Benchmark for Cu2VO4(OH) (P212121)

Volume. Calculations give 10.74 Å³/atom with DFT-r2SCAN and 10.76 Å³/atom with r²SCAN+U. Measurements give 10.77 Å³/atom (293 K, diffraction).